Calculations on CuSi₂P₃ (Cc, No. 9) with r2SCAN yield a formation energy of -0.28 eV/atom.

Calculations on KPrTe₂ (R3̄m, No. 166) with HSE06 (remark: 4f levels left out) yield a computed band gap of 1.87 eV.

With r2SCAN, we obtain for Sc₄Bi₃Te (Cmmm, No. 65) a bulk modulus of 64 GPa.

Calculations on TiZn4 (Imma) with PBEsol yield a magnetic moment of 0.00 μB/atom.

Calculations on Y2Si3O3N4 (P-421m) with an estimate of Ce³⁺'s light (r2SCAN+U ΔSCF and a learned potential's force constants) yield an estimated Stokes shift of Ce³⁺ of 0.23 eV and an estimated width of each of Ce³⁺'s two emission bands at 300 K of 208 meV.

Calculations on CsMgAlF₆ (Imma, No. 74) with a hybrid's calculation of manganese's light (HSE06 ΔSCF on r2SCAN+U's structure, scaled to measurement) yield an energy of Mn²⁺'s emission of 2.052 eV.

Calculations on the (103) surface of Be8HgCd7Ge16P32 (I-4) with r2SCAN (remark: may be polar) yield a surface energy of 0.86 J/m2.

With r2SCAN+U+rVV10, we obtain for the (0001) surface of InCrTeO6 (P-31c) (remark: about 0.8 eV less on a face of like energy) a semilocal electron affinity of 5.86 eV and a semilocal ionisation energy of 7.65 eV.

Calculations on Ta₉O₂₁(PO₄) (I4̄, No. 82) with r2SCAN+rVV10 yield a bulk modulus of 200 GPa.

With r2SCAN, we obtain for alpha-cristobalite GeO2 (P41212) a magnetic moment of 0.00 μB/atom.

With r2SCAN, we obtain for Ni₂ZnB (C2/m, No. 12) a bulk modulus of 193 GPa.

With r2SCAN+rVV10, we obtain for RbSb₂Se₄ (011) (P1̄, No. 2) a surface energy of 0.25 J/m2.